PBEsol run on Co5Pb in Cmmm, moments aligned ferromagnetically finished: lattice constant a = 3.681 Å, lattice constant b = 10.93 Å, lattice constant c = 3.650 Å, density = 11.35 g/cm³, mean distance to the nearest neighbour = 2.437 Å
r2SCAN+rVV10 run on Ta2WVTe8 in P3m1, (0001) plane strained biaxially by +1.6% finished: lattice constant a = 3.695 Å, lattice constant c = 27.80 Å, density = 8.172 g/cm³, mean distance to the nearest neighbour = 2.771 Å, shortest distance from V to its first shell of neighbours = 2.730 Å, longest distance from V to its first shell of neighbours = 2.732 Å
r2SCAN run on La2NiO4 in I4/mmm (remark: not the ground state) finished: lattice constant a = 3.885 Å, lattice constant c = 12.48 Å, density = 7.059 g/cm³, mean distance to the nearest neighbour = 2.130 Å, shortest distance from Ni to its first shell of neighbours = 1.942 Å, longest distance from Ni to its first shell of neighbours = 1.942 Å [experimental value: a = 3.87, c = 12.62 Å (K2NiF4 type, powder diffraction); La2NiO4 (Fmmm): density = 7.02 g/cm³ (powder, 298 K, from literature cell parameters, X-ray density)]
HSE06+D3 run on C9H9NO2 in P-1, -1.2% biaxial strain in the (001) plane finished: lattice constant a = 7.208 Å, lattice constant b = 8.025 Å, lattice constant c = 8.289 Å, density = 1.451 g/cm³, mean distance to the nearest neighbour = 1.132 Å, shortest distance from N to its first shell of neighbours = 1.011 Å
r2SCAN+rVV10 run on Ge3Se2S in Amm2 finished: lattice constant a = 3.720 Å, lattice constant b = 9.021 Å, lattice constant c = 8.239 Å, density = 4.900 g/cm³, mean distance to the nearest neighbour = 2.495 Å, shortest distance from Se to its first shell of neighbours = 2.504 Å
r2SCAN run on Pd3Sn4 in R-3m finished: lattice constant a = 4.277 Å, lattice constant c = 28.10 Å, density = 8.885 g/cm³, mean distance to the nearest neighbour = 2.719 Å
r2SCAN run on HfNb3O8 in R-3m, +1% biaxial strain in the (0001) plane finished: lattice constant a = 3.622 Å, lattice constant c = 33.00 Å, density = 7.777 g/cm³, mean distance to the nearest neighbour = 2.117 Å, shortest distance from Hf to its first shell of neighbours = 2.155 Å, longest distance from Hf to its first shell of neighbours = 2.208 Å
PBEsol run on Pd2AsTe3 in P-3m1 finished: lattice constant a = 7.971 Å, lattice constant c = 4.892 Å, density = 8.272 g/cm³, mean distance to the nearest neighbour = 2.627 Å
r2SCAN+D3(BJ) run on CH7N7O4 in Pc, (001) plane strained biaxially by -3% finished: lattice constant a = 3.285 Å, lattice constant b = 7.062 Å, lattice constant c = 14.31 Å, density = 1.818 g/cm³, mean distance to the nearest neighbour = 1.116 Å, shortest distance from O to its first shell of neighbours = 1.223 Å [experimental value: CH7N7O4 (Pc): a = 3.599 Å (single crystal, 293 K, single-crystal X-ray diffraction, on the paper's own axes)]
r2SCAN run on ordered W0.25Mo0.75N in C2/m, +1% axial strain in the [001] direction finished: lattice constant a = 12.40 Å, lattice constant b = 2.846 Å, lattice constant c = 5.000 Å, density = 10.83 g/cm³, mean distance to the nearest neighbour = 2.162 Å, shortest distance from N to its first shell of neighbours = 2.150 Å
r2SCAN run on Ca4TeSF4 in Cmmm, -1.2% axial strain in the [010] direction finished: lattice constant a = 5.446 Å, lattice constant b = 12.18 Å, lattice constant c = 5.448 Å, density = 3.641 g/cm³, mean distance to the nearest neighbour = 2.504 Å, shortest distance from Ca to its first shell of neighbours = 2.320 Å
r2SCAN run on In2AlAs2Sb in P-3m1, -1.5% biaxial strain in the (0001) plane finished: lattice constant a = 3.885 Å, lattice constant c = 10.40 Å, density = 6.454 g/cm³, mean distance to the nearest neighbour = 2.775 Å, shortest distance from Al to its first shell of neighbours = 2.659 Å, longest distance from Al to its first shell of neighbours = 2.659 Å